* CrAg5 (C2/m): PBEsol total magnetic moment per atom 0.00 μ_B/atom
* CoAl2SO8 (Cmmm, #65), (001) plane strained biaxially by +0.8%: PBEsol average volume per atom 8.6 Å³ per atom
* CuNb2Sb3 (P-4m2): SOGGA enthalpy of formation -0.27 eV per atom
* Fe3Ir (P63/mmc, #194), (0001) plane strained biaxially by -1.5%: MACE-MPA-0 (machine-learned potential) strain-induced change in total energy 3.636 meV atom⁻¹, average in-plane stress (σ_xx + σ_yy)/2 (tensile > 0) -3.470 GPa
* C3H9ClGe (P21/m), at 4 GPa: HSE06+D3 a-axis length 5.739 Å, length of lattice vector b 7.061 Å, lattice parameter c 6.166 Å, ρ_calc 2.036 g/cc, avg. NN distance r_NN 1.224 Å, average Ge-site bond length (3 nearest neighbors) 1.914 Å
* MnFe2Co2 (Fmm2): SevenNet-0 (machine-learned potential) (remark: doubtful: it relaxed to a cell whose proportions differ from the given one's by over 8%; without LO-TO splitting) maximum zone-center phonon frequency (no LO-TO splitting) 345 1/cm
* ordered Y3Sc0.5Ga0.5N4 (P2/m, #10): r2SCAN ρ_calc 5.781 g/cc, avg. NN distance r_NN 2.354 Å, a-axis length 5.908 Å, length of lattice vector b 3.371 Å, lattice parameter c 11.11 Å, β angle of the conventional unit cell 99.40 °
* Y2Si2O7 (P21/m, #11), (010) plane strained biaxially by +1%: MACE-MPA-0 (machine-learned potential) average volume per atom 13.5 Å³ per atom; vs expt.: unstrained Y2Si2O7 (P21/m): volume = 12.79 Å³/atom (diffraction)
* Ir8Ni3 (C2/m), +1.5% uniaxial strain along [001]: PET-OMat-S (machine-learned potential) strain-induced change in total energy 2.811 meV atom⁻¹, stress along the uniaxial loading direction (positive for tension) 4.401 GPa
* PbSiC2 (Pmm2, #25), 2 GPa: r2SCAN density of states N(E) averaged over approximately E_F ± 0.2 eV 0.306 states/eV per atom
* Fe3Mn2PdNi6 (Pmm2, #25): PBEsol (remark: doubtful) average volume per atom 11.1 Å³ per atom
* C7H9N (Fdd2, #43), 1.5 GPa: HSE06+D3 average volume per atom 8.2 Å³ per atom; vs expt.: C7H9N (Fdd2) at ambient pressure: volume = 9.48 Å³/atom (120 K, diffraction)
* C14H16N2O6 (P-1), at 4 GPa: HSE06+D3(BJ) computed minimum vertical band gap 2.456 eV, hole effective mass (harmonic mean over directions) 2.219 mₑ
* ZrTiZnGa (I-4m2), -2.4% biaxial strain in the (001) plane: AM05 density of states N(E) averaged over approximately E_F ± 0.2 eV 0.790 states/eV per atom, average electron speed at the Fermi level 3.537 10⁵ m/s
* Ba3Pb2Ge2 (Immm): SCAN+rVV10 (remark: doubtful: it includes the strain energy of another functional's geometry) enthalpy of formation -0.64 eV per atom
* VCd3 (Pm-3m, #221), lattice fixed to that of NbCd3: r2SCAN+SOC computed electronic band gap 0.00 eV
* CaCuAs (P-62m, #189): r2SCAN computed electronic band gap 0.00 eV
* K3GaH2F4 (C2/m): PET-MAD-S 1.6 (machine-learned potential) (remark: without LO-TO splitting) maximum zone-center phonon frequency (no LO-TO splitting) 1785 1/cm
* MoTiSSe3 (Pm, #6): r2SCAN+rVV10 enthalpy of formation -0.94 eV per atom
* K2CdSiSe4 (I-42m, #121): PBEsol (remark: doubtful: the cell is unstable against strain in DFT) C11 32.31 GPa, C12 28.54 GPa, C13 20.79 GPa, C33 63.76 GPa, C44 -18.48 GPa
* HfWMn4 (F-43m), +1.5% uniaxial strain along [111]: r2SCAN computed electronic band gap 0.00 eV
* BaHgAsF (P4/nmm, #129): PET-MAD-S 1.6 (machine-learned potential) compression modulus 42 GPa
* Nb3Zn2 (I4/mmm, #139): PBEsol computed electronic band gap 0.00 eV
* ordered Zn0.5Cd0.5S0.25Se0.5Te0.25 (Amm2, #38): r2SCAN median optical transition energy 5.414 eV
* InFeRh4Al2 (P4/mmm, #123): LDA (remark: not the ground state) total magnetic moment per atom 0.51 μ_B/atom
* Al3SbAs2 (P-3m1, #164), ordered, space group P-3m1, 17% unlike pairs: TPSS (remark: doubtful: it includes the strain energy of another functional's geometry) enthalpy of formation -0.14 eV per atom
* MgAgCl3 (P-31m, #162): r2SCAN average volume per atom 23.0 Å³ per atom
* WSe3O12 (C2, #5), -1% uniaxial deformation along [001]: PBEsol strain-induced change in total energy 0.774 meV atom⁻¹, stress along the uniaxial loading direction (positive for tension) -2.197 GPa
* K2LiScBr6 (P4/mcc): HSE06 computed electronic band gap 3.78 eV
* La2MnFeO6 (R-3, #148): r2SCAN total magnetic moment per atom 0.71 μ_B/atom
* Ru4PtNi (Cm, #8), ordered, space group Cm, 50% unlike pairs: HSE06 (remark: doubtful: it includes the strain energy of another functional's geometry) relative energy E_rel (reference: Amm2 ordering) 1.414 meV atom⁻¹
* CrZr2NbN4 (C2/m): MACE-MPA-0 (machine-learned potential) Hill shear modulus 97.95 GPa, polycrystalline Young's modulus (Hill) 255.5 GPa, Poisson's ratio (Voigt–Reuss–Hill average) 0.304, polycrystalline longitudinal sound velocity 6.956 km/s, polycrystalline transverse sound velocity 3.689 km/s, θ_D from elastic constants 551.0 K